Compound; Space group; System; Functional; Result; experiment
rhombohedral ordered GeTe₀.₅Se₀.₅; R3̄m; -; HSE06; "complexity factor of the holes in HSE06 5.1; hole mass in HSE06, in the lightest direction 0.04 mₑ; hole mass in HSE06, in the heaviest direction 0.05 mₑ; least vertical distance from the holes' band to the next, near its edge, in HSE06 1.32 eV; assured complexity factor of the holes in HSE06 1.5; assured density-of-states mass of the holes in HSE06 0.06 mₑ"; -
orthorhombic NaLi₂MnO₄ (sodium lithium manganese oxide); Pmn2₁; -; r2SCAN+U; net magnetic moment 0.2 μB per atom; -
orthorhombic ordered Hg₀.₂₅Zn₀.₇₅Se; Pmn2₁; Cu-on-Hg substitution (CuHg); the study of a defect (r2SCAN+rVV10, against HSE06's band edges, with one trapped carrier's self-interaction removed); defect's formation energy in mid-gap, under the growth that favours it 0.27 eV; -
monoclinic Ti₂Mo₂C₃ (titanium molybdenum carbide); C2/m; -; LDA; bulk modulus 258 GPa; -
orthorhombic Sc-Co-Ru compound Sc₆CoRu₅; Immm; (011) surface plane; r2SCAN; surface energy 1.8 J/m²; -
triclinic ordered NiSn₀.₀₆₂₅Si₀.₉₃₇₅O₃; P1; -; r2SCAN+U; volume 11 Å³ per atom; -
RbAg3Te2; C2/m; -; HSE06+D3; volume 27 Å³ per atom; volume = 28.47 Å³/atom (diffraction)
rhombohedral K₄MgF₆ (potassium magnesium fluoride); R3̄c; -; TDDFT on the F centre (PBE0, in an embedded cluster); "mean energy of the F centre's absorption band by TDDFT 3.49 eV; photon energy of the lowest part of the F centre's band by TDDFT 3.27 eV; splitting of the F centre's band by TDDFT 0.50 eV"; -
Ca2PF; R-3m; -; HSE06; calculated least direct gap 1.96 eV; -
orthorhombic SrGeSe₂; Pmc2₁; -; r2SCAN; formation energy -1.3 eV per atom; -
stannite-type Cu₂HgSnSe₄; -; Mg interstitial (Mgᵢ); the study of a defect (r2SCAN, against HSE06's band edges); "defect's formation energy in mid-gap, under the growth that favours it 1.28 eV; interstitial's formation energy in mid-gap, from its element -1.14 eV"; -
orthorhombic LuFe₂BC; Cmcm; (112) surface plane; r2SCAN; work function 3.9 eV; -
orthorhombic Ga₃SiCN₃; Pmn2₁; -; r2SCAN; formation energy -0.6 eV per atom; -
orthorhombic ordered K₀.₅Li₀.₅BiS₂; Cmcm; (001) surface plane; band alignment in G0W0 (on r2SCAN's bands); "ionisation energy by G0W0 at the most stable face 4.94 eV; electron affinity by G0W0 at the most stable face 3.28 eV"; -
tetragonal ordered Mg₀.₂₅Hg₀.₇₅S; I4̄2m; (001) surface plane; r2SCAN+rVV10; surface energy 0.3 J/m²; -
monoclinic Cr₂Si₂O₇; C2/m; -; r2SCAN; calculated band gap 2.7 eV; -